Calculated properties

gold in #225, (111) facet, d_slab = 7.2 Å / CHGNet 0.3.0 (machine-learned potential) / surface energy: 0.36 J/m² [expt.: Au (Fm-3m): mean surface energy = 1.41 J/m² (near melting point)]
InGaPAs, (11-20) film, about 8 Å thick (on the ordered crystal's own axes) / HSE06@PBE / calculated band gap: 2.06 eV
CuPt-ordered GaP0.5As0.5 in #160, substitutional Si on the Ga site (Si_Ga) (next to 1 As and 3 P), 12.5% Si-doped / DFT-PBEsol / lattice constant a: 3.922 Å / lattice constant c: 19.15 Å / mean distance from the doped site to its 4 nearest neighbours: 2.356 Å / change in volume per atom: -0.392 %
Ge3C in #156, (11-20) facet, d_slab = 5.5 Å / DFT-PBE (remark: doubtful) / work function: 4.27 eV
In3Se2S in #8, two-dimensional (2D) nanosheet, thickness 1 layer / DFT (LDA) (remark: doubtful) / electron affinity: 4.48 eV
ordered Hf0.5Zr0.5N in #164, neutral N monovacancy (V_N) (next to 6 Zr), 32 atoms per supercell / DFT-PBE / density of states within about 0.4 eV of the Fermi level: 0.285 states/eV per atom
PbRuO4 in #113, (100) facet, d_slab = 4.7 Å / DFT-PBE / surface energy: 0.27 J/m²
barium orthotitanate in #139, (001) facet, d_slab = 13.5 Å / rigid-ion Morse (force field) / surface energy: 0.63 J/m²
K6MnO4 in P63mc, neutral Mn vacancy, 44-atom cell / DFT-PBEsol / net spin moment of the cell: 13 μB / largest spin moment on one atom: 3.498 μB
4H-silver, (0001) facet, d_slab = 4.7 Å / LDA (VWN) (remark: doubtful: it includes the strain energy of another functional's geometry) / surface energy: 1.17 J/m² [expt.: Ag (Fm-3m): mean surface energy = 1.14 J/m² (crystal-vapor)]
SnGe3SSe3 in #160 / rev-vdW-DF2 / formation energy: -0.32 eV per atom
ordered Mo0.5W0.5Se2 in #164, substitutional Cr on the W site (Cr_W), 16.7% Cr-doped / vdW-DF-C09 (remark: doubtful) / calculated widest gap near the Fermi level: 0.669 eV / calculated gap between filled and empty levels: 0.669 eV [expt.: Mo0.5W0.5Se2 (monolayer, P63/mmc): optical gap = 1.57 eV (monolayer, 300 K, photoluminescence)]